First-principles data

compound; symmetry; system; method; remark; result; experiment
Ba2RuRhSi2; P-4m2; -; PET-MAD-S 1.6 (machine-learned potential); -; B_0 44 GPa; -
LiTi2As3; P-4m2; -; HSE; without LO-TO splitting; top zone-centre optical mode 433 cm⁻¹; -
Ba2IrO3; Immm; -; vdW-DF-cx; -; volume 17.1 Å³ per atom; -
InB3P2Sb2; P-4m2; -; mBEEF; -; volume 17.9 Å³ per atom; -
TiWAu; P-3m1; -; r²SCAN; -; "electronic DOS in a window of about ±0.2 eV centered on the Fermi energy 0.810 states/eV per atom; direction-averaged Drude plasma frequency 3.731 eV; ω_p (basal plane) 3.221 eV; Drude plasma energy ħω_p along the c axis 4.583 eV; product of resistivity and electron mean free path, averaged over directions 12.66 10⁻¹⁶ Ω m²; in-plane ρλ product 15.13 10⁻¹⁶ Ω m²"; -
MgHgCdS3; Imm2; -; PET-OMAD-S (machine-learned potential); without LO-TO splitting; top zone-centre optical mode 344 cm⁻¹; -
MgGaAlSeS2Te; P1; biaxially strained by +0.8% in the (001) plane; HSE; -; volume 25.8 Å³ per atom; -
Ba3NiO4; I4/mmm; -; r²SCAN; without LO-TO splitting; top zone-centre optical mode 589 cm⁻¹; -
KInS; P21/m; -; OFR2; -; volume 28.7 Å³ per atom; -
InGa3AlSb5; Imm2; -; r2SCAN+D4; -; ΔH_f -0.21 eV per atom; -
Zr2S3Te; P3m1; -; r2SCAN+D3(BJ); -; volume 24.7 Å³ per atom; -
SbCrO3; R3c; -; HISS; doubtful; calculated band gap E_g 4.85 eV; -
Pb2AsI; R3m; -; HSE; doubtful: it includes the strain energy of another functional's geometry; ΔH_f -0.35 eV per atom; -
Ba3MgO4; Cmmm; -; DFT-LDA; doubtful: it includes the strain energy of another functional's geometry; ΔH_f -2.67 eV per atom; -
CaLa2In; P4/mmm; -; GGA-PBEsol; -; ΔH_f -0.21 eV per atom; -
TaMnRh2; P4/mmm; -; r²SCAN; doubtful: it relaxed to a cell whose proportions differ from the given one's by over 8%; "electronic DOS in a window of about ±0.4 eV centered on the Fermi energy 0.477 states/eV per atom; spin polarization around the Fermi energy -66.33 %; maximum phonon frequency at Γ (simulation cell) 249.1 cm⁻¹; maximum local spin moment 3.828 μ_B"; -
YCuNiB2C; I-4m2; -; r²SCAN; -; electron-phonon resistivity at 300 K 31.2 μΩ-cm; -
Al5P2As2Bi; R3m; -; PET-OMat-S (machine-learned potential); -; volume 24.0 Å³ per atom; -
Ta7NbPt2; Amm2; -; MACE-MPA-0 (machine-learned potential); -; "polycrystalline transverse sound velocity 1.871 km/s; Debye temperature from elastic constants 241.5 K"; -
AlSc3Ru2; P4/mmm; -; r²SCAN; -; c-axis resistivity–mean free path product 19.47 10⁻¹⁶ Ω m²; -
La2NiGaC; P4/mmm; -; HISS; doubtful: a missing or small moment may come from starting with too little spin, or none; electronic DOS in a window of about ±0.2 eV centered on the Fermi energy 0.569 states/eV per atom; -
Al5P4As; I-4m2; -; GGA-PBEsol; doubtful; effective mass of electrons 0.34 m0; -
Na2TlPSe4; I-42m; at a pressure of 4 GPa; DFT-LDA; -; volume 22.9 Å³ per atom; -
2H-TaS2; P63/mmc; -1.5% uniaxial strain along [1-100]; rVV10; without LO-TO splitting; top zone-centre optical mode 385 cm⁻¹; unstrained TaS2 (2H, P63/mmc): highest zone-centre phonon = 404 cm⁻¹ (single crystal, 300 K, Raman spectroscopy)